Compound; Space group; Case; Method; Result; observed
ScAlO3 perovskite; Pnma; Ta substituting for Al, 12.5% Ta; HSE06; "a-axis lattice constant 5.263 Å; b 7.246 Å; cell parameter along the c axis 4.997 Å; avg. dopant–NN distance (6 neighbors) 2.057 Å; ΔV_atom/V_atom 3.016 %"; -
K3V5O14; P31m; Ta substituting for V (4-fold site), 1 in 10; r²SCAN; "a-axis lattice constant 8.707 Å; cell parameter along the c axis 5.066 Å; avg. dopant–NN distance (4 neighbors) 1.844 Å; ΔV_atom/V_atom 1.502 %"; -
Ag9In2Ga; P4/mmm; -; r²SCAN; "a-axis lattice constant 4.147 Å; cell parameter along the c axis 12.48 Å"; -
In3Al2P5; Cm; -; r²SCAN; "a-axis lattice constant 13.44 Å; b 4.047 Å; cell parameter along the c axis 9.921 Å"; -
LaCuSe2; P21/c; -; r²SCAN; "a-axis lattice constant 6.852 Å; b 7.594 Å; cell parameter along the c axis 7.244 Å; angle β between the conventional lattice vectors a and c 97.24 °"; a = 6.814, b = 7.582, c = 7.205 Å (153 K, X-ray diffraction, on the paper's own axes)
Ta2CuS4; P3m1; N substituting for S (site 4 of 4), 1 in 16; r2SCAN+D3(BJ); "a-axis lattice constant 3.330 Å; cell parameter along the c axis 12.56 Å; average distance from the impurity site to its closest neighbour 1.938 Å; ΔV_atom/V_atom -1.472 %"; -
BeCN2; I-42d; Ge substituting for N, 1 in 24; HSE06; "a-axis lattice constant 7.929 Å; cell parameter along the c axis 5.055 Å; average distance from the impurity site to its closest neighbour 1.801 Å; ΔV_atom/V_atom 4.907 %"; -
CdHg2Te3; Pm; Zn substituting for Cd (site 1 of 2), 1 in 4; r²SCAN; "a-axis lattice constant 7.994 Å; b 4.621 Å; cell parameter along the c axis 11.31 Å; avg. dopant–NN distance (4 neighbors) 2.688 Å; ΔV_atom/V_atom -1.774 %"; -